Q: What does r2SCAN meta-GGA give for U<sub>4</sub>W<sub>2</sub>Co<sub>9</sub>B<sub>4</sub> (No. 191)?
A: The magnetic moment per atom is 0.16 μ_B/atom.

Task: estimate the HSE06 hybrid DFT result for ordered Na<sub>0.2</sub>Li<sub>0.8</sub>F (No. 12).
Answer: average volume per atom 9.1 Å3/atom

Q: What does DFT (PBE) give for Sr<sub>2</sub>AsH (No. 166)?
A: The magnetic moment per atom is 0.00 μ_B/atom.

Q: What does r2SCAN meta-GGA give for ScRu<sub>5</sub>Si<sub>4</sub> (No. 12)?
A: The magnetic moment per atom is 0.00 μ_B/atom.

Task: estimate the the learned potential PET-OMATPES, at its own relaxed structure and not DFT's result for CsFeO2 (I-42d).
Answer: equilibrium volume predicted by a machine-learned interatomic potential 18.68 Å3/atom, MLIP formation energy (MLIP-relaxed structures) -1.671 eV/atom and machine-learned force field energy above the hull of competing phases at MLFF-optimised geometries -112 meV per atom

Q: What does r2SCAN+U give for LiMo<sub>2</sub>O<sub>4</sub> (No. 2)?
A: The theoretical min. direct gap is 1.45 eV.

Task: estimate the DFT (PBE) result for Na<sub>2</sub>B<sub>2</sub>S<sub>5</sub> (No. 15).
Answer: calculated density 1.60 g cm⁻³, decomposition energy ΔE<sub>d</sub> (compound minus competing phases) -21 meV per atom and cohesive energy 4.04 eV/atom

Q: What does r2SCAN meta-GGA give for YCo5 (P6/mmm)?
A: The largest atomic magnetic moment is 1.85 Bohr magnetons, the μ<sub>0M</sub> is 1.12 T, the absolute spin polarisation at the Fermi level is 79 % and the magnetic energy difference ΔE = E<sub>other</sub> − E<sub>FM</sub> (lowest-energy other order) is 71 meV per magnetic atom.
Experiment gives it an ordered moment of 1.72 μB (for Co, polarized neutron diffraction) and a saturation magnetisation of 1.06 T (hexagonal).

Task: estimate the a Pourbaix diagram (r2SCAN+rVV10, with tabulated energies of ions and oxides) result for BeHAsO4·H2O (P1) (pH: 7).
Answer: thermodynamic driving force for aqueous decomposition at pH 7 and a potential of 1.23 V 0.07 eV/atom, fraction of non-O, non-H atoms dissolved or released as gas at pH 7 and 1.23 V 25 % and Pilling–Bedworth ratio for the O-containing solids formed at pH 7 and 1.23 V 0.7

Task: estimate the DFT (PBE) result for Fe2O3 (Imm2).
Answer: largest atomic magnetic moment 3.09 Bohr magnetons, μ<sub>0M</sub> 0.00 T and magnetic energy difference ΔE = E<sub>other</sub> − E<sub>FM</sub> (lowest-energy other order) -696 meV per magnetic atom
In experiments on Fe2O3 (α, corundum, R-3c), the ordered moment is 5 μB (for Fe, approximate, neutron diffraction). In experiments on Fe2O3 (γ (maghemite)), the saturation magnetisation is 0.503 T (bulk).

Task: estimate the r2SCAN meta-GGA result for La2PdH2O2 (Cmce).
Answer: calculated density 6.59 g cm⁻³ and cohesive energy 5.30 eV/atom

Task: estimate the HSE06 hybrid DFT result for cesium hexaiodotellurate (No. 164).
Answer: theoretical min. direct gap 2.05 eV

Task: estimate the HSEsol result for NaCuZnS<sub>2</sub> (No. 156).
Answer: magnetic moment per atom 0.00 μ_B/atom

Task: estimate the r2SCAN meta-GGA result for Pb<sub>2</sub>HgTiO<sub>5</sub> (No. 99).
Answer: magnetic moment per atom 0.00 μ_B/atom

Task: estimate the AFQMC on the volume (with the RPA's size correction and r2SCAN's curve) result for barium orthotellurate (No. 225).
Answer: equilibrium volume V<sub>0</sub> from auxiliary-field QMC 17.08 Å3/atom and B<sub>0</sub> (AFQMC) 105 GPa

Task: estimate the DFT (PBE) result for Sc<sub>2</sub>NiB<sub>6</sub> (No. 10).
Answer: ΔE<sub>f</sub> -0.65 eV/atom

Q: What does r2SCAN meta-GGA give for Th<sub>5</sub>C<sub>3</sub>H<sub>4</sub> (No. 71)?
A: The average volume per atom is 16.4 Å3/atom.

Q: What does HSE06 hybrid DFT give for Li<sub>2</sub>MgS<sub>2</sub> (No. 31)?
A: The average volume per atom is 18.6 Å3/atom.

Q: What does r2SCAN meta-GGA give for BaMn2N2 (I4/mmm)?
A: The magnetic energy difference ΔE = E<sub>other</sub> − E<sub>FM</sub> (lowest-energy other order) is -670 meV per magnetic atom.

Task: estimate the r2SCAN+rVV10 result for platinum tetrafluoride (No. 64).
Answer: average volume per atom 11.7 Å3/atom
Experiment gives PtF4 (Fdd2) a volume of 12.71 Å³/atom (293 K, diffraction).

Q: What does HSE06 hybrid DFT give for Na<sub>2</sub>PbCdO<sub>4</sub> (No. 12)?
A: The theoretical min. direct gap is 2.10 eV.

Q: What does r2SCAN+rVV10 give for CsPdF<sub>5</sub> (No. 2) (treated as non-magnetic)?
A: The bulk modulus is 25 GPa.

Q: What does r2SCAN+U give for Co<sub>3</sub>Fe<sub>9</sub>O<sub>16</sub> (No. 3)?
A: The largest atomic magnetic moment is 3.95 Bohr magnetons, the μ<sub>0M</sub> is 0.51 T and the magnetic energy difference ΔE = E<sub>other</sub> − E<sub>FM</sub> (lowest-energy other order) is -204 meV per magnetic atom.

Task: estimate the HSE06 hybrid DFT result for pyrochlore cadmium osmate.
Answer: theoretical band gap 1.55 eV
Experiment gives it a band gap of 0.08 eV (pyrochlore, resistivity).